Computed values

CsCl-type RuZr by GGA-PBEsol → energy of formation -0.64 eV per atom [observed: formation enthalpy -137 kJ/mol, or -0.712 eV/atom (calorimetry)]
monoclinic NaOH (P2_1/m, no. 11), -0.8% uniaxial strain along [001] by HSE06@PBE → calculated smallest direct gap 4.611 eV
Ba2AsVO6 (Amm2, no. 38) by GGA-PBEsol (remark: doubtful: the k-mesh, or the interpolation on it, may be too coarse) → net moment 0.07 μB per atom
Cd3Pb3S2Se4 (P4mm, no. 99) by SCAN → calculated band gap 0.00 eV